Calculated properties

Calculations on the CaRuBN(100) surface [No. 129] (7.1 Å film) with DFT-PBEsol yield an average DOS within approximately ±0.2 eV of the Fermi level of 0.651 states/eV per atom.
Calculations on PbO [No. 225] with WC yield a cell volume per atom of 17.6 Å³/atom. Experiment gives PbO (P4/nmm) a volume of 19.83 Å³/atom (295 K, diffraction).